First-principles data

When TiP3N6 [#14] is calculated with r2SCAN+rVV10, the volume is 10.5 Å³/atom.
We ran r2SCAN+rVV10 on TaRuHfO7 [#14] and found that its volume is 11.7 Å³/atom.
When magnesium cyanamide [#12] is calculated with r2SCAN+rVV10, the volume is 11.4 Å³/atom.
We ran DFT (r2SCAN) on Hf2VN4 [R3m] and found that its volume is 11.6 Å³/atom.
We ran r2SCAN+rVV10 on arsenic [#164] and found that its volume is 25.2 Å³/atom. In the lab, As (R-3m) shows a volume of 21.33 Å³/atom (78 K, diffraction).
When La5SnSi2O [I4/mcm] is calculated with DFT (r2SCAN), the volume is 28.5 Å³/atom.
When Rh2CoSr2 [#164] is calculated with DFT (r2SCAN), the volume is 28.7 Å³/atom.
When Zn2TeS [#143] is calculated with r2SCAN+rVV10, the volume is 23.8 Å³/atom.